First-principles data

We ran PBEsol on Si4C3Sn in R3m and found that its V/N is 13.7 Å³/atom.
When AlInGa2P3Sb in Pm is calculated with r2SCAN, the V/N is 23.6 Å³/atom.
When CuO in P42/mmc is calculated with HSE06, the V/N is 10.9 Å³/atom. Experimentally, CuO (C2/c) has a volume of 10.13 Å³/atom (diffraction).
When Ru5Rh in C2/m is calculated with PET-OMat-S (machine-learned potential), the V/N is 13.8 Å³/atom.
We ran PET-OMAD-S (machine-learned potential) on BaY3Ru in P63/mmc and found that its V/N is 31.7 Å³/atom.
We ran HSE06 on Ca4H3F5 in P-43m and found that its V/N is 13.6 Å³/atom.
When Hf2Zr4CoIn2 in Amm2 is calculated with PBEsol, the V/N is 20.5 Å³/atom.
When Co2HfSiGe in Cmcm is calculated with N12, the V/N is 13.4 Å³/atom.
We ran PBEsol on Sr2AgCuBiAs in Cm and found that its V/N is 25.6 Å³/atom.
We ran r2SCAN+SOC on Sc2In2S in R-3m and found that its V/N is 22.6 Å³/atom.
We ran PET-OMat-S (machine-learned potential) on NdTlSe2 in R-3m (remark: not the ground state) and found that its V/N is 31.5 Å³/atom.
We ran r2SCAN+D3(BJ) on HfPtSe3Te in C2/m and found that its V/N is 24.9 Å³/atom.
When Zr6Ru2LiZn3 in I4mm is calculated with r2SCAN+SOC, the V/N is 18.0 Å³/atom.
We ran PBEsol on KTlI2 in R-3m and found that its V/N is 42.2 Å³/atom.
We ran r2SCAN on Sb4P3Se in Pm and found that its V/N is 24.7 Å³/atom.
When NbTaMo7 in Fmm2 is calculated with r2SCAN+D3(BJ), the V/N is 15.9 Å³/atom.